Sr4OI6 (P63mc): calculated and measured properties

Density
- calculated, r2SCAN+rVV10: 4.9 g/cm³
- experiment: 4.79 g/cm³ (hexagonal, directly measured density)
- experiment: 4.94 g/cm³ (hexagonal, X-ray density)

Volume
- calculated, r2SCAN+rVV10: 34.78 Å³/atom
- experiment: 35.77 Å³/atom (150 K, diffraction)